Computed values

Calculations on MgHgHF3 [Cmcm] with optB88-vdW yield a volume of 13.1 A^3/atom.
Calculations on PtNiGe2 [#31] with PET-OMat-S (machine-learned potential) yield a volume of 15.5 A^3/atom.
Measurements on Si (Ia-3) find a volume of 18.26 Å³/atom (diffraction). With MACE-MPA-0 (machine-learned potential), we obtain for Si [#206] a volume of 18.4 A^3/atom.
With MACE-MPA-0 (machine-learned potential), we obtain for MnFePtNi5 [#71] a volume of 12.0 A^3/atom.
With GGA-PBE, we obtain for NiAu2O4 [#88] (+0.5% isotropic strain within the (001) plane) a volume of 12.3 A^3/atom.
With PET-OMat-S (machine-learned potential), we obtain for CaCdSn2 [#123] (+2.4% isotropic strain within the (001) plane) a volume of 26.9 A^3/atom.
With PBE+U, we obtain for Mo2WSe9 [#164] a volume of 30.3 A^3/atom.
With GGA-PBE, we obtain for AgPb [#221] a volume of 24.5 A^3/atom.
Calculations on HfTiO4 [I-4m2] with PBE+U yield a volume of 13.1 A^3/atom.
With GGA-PBEsol, we obtain for NiZnSn2 [#164] (-0.5% isotropic strain within the (11-20) plane) a volume of 18.6 A^3/atom.
With GGA-PBEsol, we obtain for ordered Ga0.25Al0.75P0.75As0.25 [#8] (-1% isotropic strain within the (001) plane) a volume of 20.7 A^3/atom.
Calculations on WMoN2 [P3m1] (-0.75% biaxial strain in the (11-20) plane) with AM05 yield a volume of 11.5 A^3/atom.
In experiments on NaKZnO2 (P21/c) at ambient pressure, the volume is 15.13 Å³/atom (diffraction). Calculations on NaKZnO2 [I4mm] (at 7.5 GPa) with SevenNet-l3i5 (machine-learned potential) yield a volume of 15.8 A^3/atom.
Calculations on ZnSn3O4 [#99] (3 GPa) with r2SCAN+rVV10 yield a volume of 15.7 A^3/atom.
With SevenNet-l3i5 (machine-learned potential), we obtain for Mn2PdZn [#123] (remark: doubtful: it relaxed to a cell whose proportions differ from the given one's by over 8%) a volume of 15.0 A^3/atom.
With MACE-MPA-0 (machine-learned potential), we obtain for Pb3Zr2O7 [#139] (12 GPa) a volume of 14.5 A^3/atom.